Benchmark for PuOs2 (P63/mmc)

Lattice constant c
- calculated, DFT-PBEsol: 8.593 Å
- experiment: 8.683 Å (X-ray diffraction)
- experiment: 8.665 Å (MgZn2 type)
- experiment: 8.68 Å (MgZn2 type)

Lattice constant a
- calculated, DFT-PBEsol: 5.278 Å
- experiment: 5.337 Å (X-ray diffraction)
- experiment: 5.34 Å (MgZn2 type)
- experiment: 5.326 Å (MgZn2 type)

Density
- calculated, DFT-PBEsol: 19.96 g/cm³
- calculated, DFT-r2SCAN: 19.2 g/cm³
- experiment: 19.2 g/cm³ (MgZn2 type, X-ray)